W₂GaC (R3m, #160) by HSE06 -> volume 13.1 Å^3/atom
MoSSe (Cm, #8) by PET-MAD-S 1.6+D3(BJ) (machine-learned potential) -> volume 19.3 Å^3/atom
Bi₂AsPSe₈ (P1, #1) by rVV10 -> volume 28.6 Å^3/atom
cubic perovskite MgTlF₃, under 8 GPa pressure by r2SCAN+SOC -> volume 12.5 Å^3/atom
Mn2Fe2PdPt (P2/m) by MACE-MPA-0 (machine-learned potential) (remark: not the ground state) -> volume 13.7 Å^3/atom
Zn₂STe (I4̄2d, #122) by MACE-MPA-0 (machine-learned potential) -> volume 24.5 Å^3/atom
CoNiP (P4/nmm, #129) by GGA-PBEsol -> volume 10.8 Å^3/atom
Na2SrPbBr6 (R3) by LDA -> volume 30.9 Å^3/atom
MgCd₂BeSSe₃ (Pm, #6) by optB88-vdW -> volume 24.5 Å^3/atom
YNi (Pm3̄m, #221) by HSE06 -> volume 19.2 Å^3/atom [observed: YNi (Pnma): volume = 20.34 Å³/atom (diffraction)]
SrAlSn₃ (I4mm, #107) by PET-OMAD-S (machine-learned potential) (remark: doubtful: this method may have relaxed the cell to another structure than the given one) -> volume 27.9 Å^3/atom
Si5C4Ge (Cm) by r²SCAN -> volume 12.0 Å^3/atom
HfZrAl (P6₃/mmc, #194) by BEEF-vdW -> volume 20.3 Å^3/atom
GaAl3P2NAs (Pm) by r2SCAN+D3(BJ) -> volume 17.9 Å^3/atom
PtPdSi₄ (P4/mmm, #123) by r²SCAN -> volume 16.0 Å^3/atom
Mo₄B₂SnGe (P6̄m2, #187) by r²SCAN -> volume 14.3 Å^3/atom
MgLaNi₂Bi₂ (P3̄m1, #164) by HSE06 -> volume 21.3 Å^3/atom
La₃O₄At (P4/mmm, #123) by r2SCAN+D3(BJ)-ATM -> volume 21.2 Å^3/atom
SrSn₃Se₄ (Cmmm, #65) by r2SCAN-L -> volume 28.7 Å^3/atom
NbMoVCrC2 (P4mm) by optB88-vdW -> volume 11.7 Å^3/atom
Ga₂Al₃O₈ (C2/m, #12), -2% (010) biaxial strain by GGA-PBEsol -> volume 9.5 Å^3/atom
BaMnZnF₆ (P312, #149) by GGA-PBEsol -> volume 15.8 Å^3/atom
CdHg₃ZnS₅ (R3m, #160), under 2 GPa pressure by HSE06 -> volume 23.9 Å^3/atom
In₄GaN₅ (Imm2, #44) by LDA -> volume 14.4 Å^3/atom